Calculated properties

When CuS₂ (copper sulfide) (Pnnm) is calculated with PBE+D3(BJ), the average volume per atom is 15.9 Å3/atom. Measurements on CuS2 (P21) find a volume of 15.50 Å³/atom (293 K, diffraction).
We ran r2SCAN+rVV10 on ZrMoS₄ (zirconium molybdenum sulfide) (P-6m2) and found that its G_Hill is 24.17 GPa, its aggregate Young's modulus Y (VRH) is 62.23 GPa, its stiffness matrix element C11 is 168.6 GPa, its stiffness matrix element C12 is 69.94 GPa, its stiffness matrix element C13 is 8.70 GPa and its stiffness matrix element C33 is 44.57 GPa.